Calculated properties

At the PBE+D3(BJ) level, rutile-type calcium dibromide (#136) (remark: without LO-TO splitting) shows a highest zone-center phonon frequency of 206 cm-1.

At the vdW-DF-C09 level, SiGeC<sub>2</sub> (#187) (remark: without LO-TO splitting) shows a highest zone-center phonon frequency of 928 cm-1.

At the EAM (force field) level, Pt<sub>2</sub>Cu<sub>3</sub> (#139) (remark: without LO-TO splitting) shows a highest zone-center phonon frequency of 248 cm-1.

At the GGA-PBEsol level, YNbO<sub>4</sub> (yttrium orthoniobate) (#13) (remark: without LO-TO splitting) shows a highest zone-center phonon frequency of 795 cm-1. In the lab, YNbO4 (M fergusonite (monoclinic), C2/c) shows a highest zone-centre phonon of 815 cm⁻¹ (powder, Raman-active modes only, Raman spectroscopy).

According to optB88-vdW, 2H-copper(I) aluminate (remark: without LO-TO splitting) has a highest zone-center phonon frequency of 828 cm-1. In experiments on CuAlO2 (delafossite, R-3m), the highest zone-centre phonon is 767 cm⁻¹ (powder, Raman spectroscopy).

At the PET-OMat-S (machine-learned potential) level, Hf<sub>3</sub>Ti<sub>5</sub>N<sub>8</sub> (#10) (remark: without LO-TO splitting) shows a highest zone-center phonon frequency of 590 cm-1.

According to DFT-LDA, BN (boron nitride) (#42) (biaxially strained by +1.5% in the (010) plane) (remark: without LO-TO splitting) has a highest zone-center phonon frequency of 1308 cm-1. In the lab, unstrained BN (hexagonal, AA' stacking, P63/mmc) shows a highest zone-centre phonon of 1366 cm⁻¹ (Raman spectroscopy).

At the GGA-PBEsol level, In<sub>2</sub>GeSiO<sub>7</sub> (#8) (remark: without LO-TO splitting) shows a highest zone-center phonon frequency of 1060 cm-1.

At the GFN1-xTB (tight binding) level, GeCSi<sub>10</sub> (#8) (under +1.12% shear between [010] and [001]) (remark: without LO-TO splitting) shows a highest zone-center phonon frequency of 603 cm-1.

At the GGA-PBEsol level, SnSiO<sub>4</sub> (#65) (biaxially strained by -2% in the (001) plane) (remark: without LO-TO splitting) shows a highest zone-center phonon frequency of 869 cm-1.

At the GGA-PBE level, ScCu2 (I4/mmm) (+0.8% biaxial strain in the (001) plane) (remark: without LO-TO splitting) shows a highest zone-center phonon frequency of 252 cm-1.

At the PET-OMat-S (machine-learned potential) level, MgIrSb2 (R3m) (remark: without LO-TO splitting) shows a highest zone-center phonon frequency of 207 cm-1.